{"formula": "PdPtSn₂", "sg": "Pmn2₁, orthorhombic", "xc": "MACE-MPA-0 (machine-learned potential)", "remark": "without LO-TO splitting", "highest Γ-point phonon frequency [cm-1]": 170}
{"formula": "WS2", "case": "sheet, on the lattice of WSe2", "xc": "MACE-MPA-0 (machine-learned potential)", "lowest zone-center optical phonon frequency (negative if imaginary) [cm-1]": 239.7}
{"formula": "NaAgCr₂F₈", "sg": "Immm, orthorhombic", "xc": "PET-OMat-S (machine-learned potential)", "compression modulus [GPa]": 47}
{"formula": "Co₂PtNi₂", "sg": "R3m, rhombohedral", "xc": "DFT-PBEsol", "average volume per atom [Å^3/atom]": 12}
{"formula": "Co₇P₅As₂", "sg": "Cmc2₁, orthorhombic", "xc": "DFT-PBE", "formation energy per atom [eV per atom]": -0.5}
{"formula": "rutile NiF2", "sg": "P42/mnm", "xc": "PBE+U", "calculated E_g^dir [eV]": 4.658, "observed": "band gap = 9.0 eV"}
{"formula": "InS", "sg": "P-6m2", "case": "+3% biaxial strain in the (0001) plane, other dimensions held", "xc": "PET-MAD-S 1.6+D3(BJ) (machine-learned potential)", "remark": "without LO-TO splitting", "highest Γ-point phonon frequency [cm-1]": 279, "observed": "unstrained InS (Pnnm): highest zone-centre phonon = 317.6 cm⁻¹ (single crystal, 300 K, Raman scattering)"}
{"formula": "antimony(III) sulfide", "sg": "R-3m, rhombohedral", "case": "+1.2% biaxial strain in the (0001) plane", "xc": "PET-OMat-S+D3(BJ) (machine-learned potential)", "lowest zone-center optical phonon frequency (negative if imaginary) [cm-1]": 52.04}
{"formula": "scandium chromite", "sg": "P4mm, tetragonal", "case": "at 3 GPa", "xc": "DFT-PBEsol", "max. atomic spin moment m_s [Bohr magnetons]": 2.596, "observed": "ScCrO3 (Pnma): ordered moment = 2.7 μB (for Cr, at 1.5 K, by neutron diffraction, on a powder)"}
{"formula": "LaTi₂SbO₆", "sg": "Cm, monoclinic", "case": "at 4 GPa", "xc": "DFT-PBEsol", "average volume per atom [Å^3/atom]": 12}
{"formula": "indium sesquitelluride", "case": "2D sheet", "xc": "HSE06+D3(BJ)", "calculated band gap E_g [eV]": 1.4}
{"formula": "CuNi₄FeS₈", "sg": "F-43m, cubic", "xc": "revPBE", "remark": "doubtful: it includes the strain energy of another functional's geometry", "formation energy per atom [eV per atom]": -0.2}
{"formula": "LiInO2", "sg": "I41/amd", "case": "+2.4% biaxial strain in the (001) plane, other dimensions held", "xc": "DFT-PBE", "static ε_r": 37}
{"formula": "ScSbSe₂Te", "sg": "R3m, rhombohedral", "xc": "PET-MAD-S 1.6+D3(BJ) (machine-learned potential)", "c44 [GPa]": 23.75, "Poisson's ratio ν_H in the Hill approximation": 0.233}
{"formula": "CuAu-ordered In₀.₅Ga₀.₅Sb", "case": "+3.6% shear strain between [110] and [001]", "xc": "DFT-r2SCAN", "remark": "doubtful: the gap is so narrow that the bands may be crossed or inverted", "calculated E_g^dir [eV]": 0.015, "observed": "unstrained In0.5Ga0.5Sb (alloy, F-43m): band gap = 0.43 eV"}
{"formula": "Cd₃S₂Se", "sg": "P3m1, trigonal", "case": "-0.75% biaxial strain in the (0001) plane", "xc": "Stillinger-Weber (force field)", "E(ε) − E(0) [meV per atom]": 1.174, "mean in-plane stress σ_∥ (positive = tensile) [GPa]": -0.989}
{"formula": "ordered Mg₀.₂Zn₀.₈O", "sg": "C2/m, monoclinic", "case": "+1.5% uniaxial strain along [001]", "xc": "rigid-ion Morse (force field)", "average volume per atom [Å^3/atom]": 9}
{"formula": "Li2OsFeN6", "sg": "R-3", "xc": "r2SCAN+rVV10", "electronic density of states near the Fermi level (within about 0.2 eV) [states/eV per atom]": 0.691, "max. atomic spin moment m_s [Bohr magnetons]": 0.000}
{"formula": "IrCuAl", "sg": "P3m1", "xc": "DFT-PBEsol", "formation energy per atom [eV per atom]": -0.2}
{"formula": "Mo₃Nb₃Al₂C₄", "sg": "P-3m1, trigonal", "xc": "LAK", "average volume per atom [Å^3/atom]": 13}
{"formula": "CoPd", "sg": "C2/m, monoclinic", "xc": "vdW-DF-cx", "electronic density of states near the Fermi level (within about 0.2 eV) [states/eV per atom]": 1.218, "average Fermi velocity [10⁵ m/s]": 2.586, "degree of spin polarisation around E_F [%]": -79.12, "max. atomic spin moment m_s [Bohr magnetons]": 1.877, "observed": "Co0.5Pd0.5 (alloy, Fm-3m): ordered moment = 1.97 μB (for Co, magnetic diffuse neutron scattering)"}
{"formula": "PtAuHg₂Ge₂", "sg": "R-3m, rhombohedral", "xc": "DFT-r2SCAN", "electronic density of states near the Fermi level (within about 0.2 eV) [states/eV per atom]": 0.409}
{"formula": "CoNiGe2", "sg": "Pmn21", "case": "+2% biaxial strain in the (001) plane", "xc": "DFT-PBE", "a [Å]": 3.474, "b lattice parameter [Å]": 5.424, "lattice parameter c [Å]": 5.828, "crystal density [g/cc]": 7.951, "average nearest-neighbor distance [Å]": 2.354, "minimum distance from Ni to its nearest neighbors [Å]": 2.343}
{"formula": "SrAl₂HfO₆", "sg": "P4/mmm, tetragonal", "xc": "DFT-PBE", "average volume per atom [Å^3/atom]": 10}
{"formula": "HfRuCoNi", "sg": "F-43m, cubic", "xc": "PET-OMat-S (machine-learned potential)", "formation energy per atom [eV per atom]": -0.1}
{"formula": "SnPbS₄", "sg": "P3m1, trigonal", "xc": "PBE+D3(BJ)", "direction-averaged hole mass m_h (harmonic mean) [m0]": 0.794}
{"formula": "In4GaP4As", "sg": "Imm2", "xc": "DFT (LDA)", "compression modulus [GPa]": 71}
{"formula": "Co3Pt2Cu3", "sg": "P4mm", "case": "+5.4% shear strain between [001] and [110]", "xc": "AM05", "electronic density of states near the Fermi level (within about 0.2 eV) [states/eV per atom]": 0.853, "degree of spin polarisation around E_F [%]": -58.70, "max. atomic spin moment m_s [Bohr magnetons]": 1.831}
{"formula": "CsCl-type nickel monosilicide", "xc": "RPBE", "average volume per atom [Å^3/atom]": 12, "observed": "NiSi (Pnma): volume = 12.09 Å³/atom (diffraction)"}
{"formula": "CeAgCuGe₂", "sg": "I-4m2, tetragonal", "xc": "DFT-PBEsol", "remark": "doubtful", "electronic density of states near the Fermi level (within about 0.2 eV) [states/eV per atom]": 1.386, "degree of spin polarisation around E_F [%]": 76.79}
{"formula": "LaYAl₂O₆", "sg": "P4/mmm, tetragonal", "case": "+2.25% shear strain between [110] and [001]", "xc": "MACE-MPA-0+D3(BJ) (machine-learned potential)", "E(ε) − E(0) [meV per atom]": -8.643, "shear component of the stress tensor [GPa]": 3.041}
{"formula": "Ca₂BiTaO₆", "sg": "I4/m, tetragonal", "case": "at 8 GPa", "xc": "optB88-vdW", "average volume per atom [Å^3/atom]": 14}